| Formula | Symmetry | Case | Method | Average volume per atom [Å3/atom] | experiment |
|---|---|---|---|---|---|
| Sn2Zn2S3Se | P3m1 | - | SevenNet-l3i5 (machine-learned potential) | 27 | - |
| cadmium(II) sulfide | P6₃mc | - | Stillinger-Weber (force field) | 25 | CdS (F-43m): volume 24.81 Å³/atom (diffraction) |
| MgZnO₂ | Pm | (001) biaxial strain, ε = -2.25% | rigid-ion Morse (force field) | 12 | - |
| TaWS₂Se₂ | P-6m2 | - | PBE+D3(BJ) | 19 | - |
| cementite-type trinickel carbide | - | +2.4% [001] uniaxial strain | PBEsol | 9 | - |
| rock-salt indium(III) nitride | - | - | SCAN | 13 | InN (P63mc): volume 15.39 Å³/atom (diffraction) |
| PdNi₂ | Immm | (010) biaxial strain, ε = -2% | MEAM (force field) | 12 | - |
| Fe3PtNi4 | P4/mmm | - | EAM (force field) | 11 | - |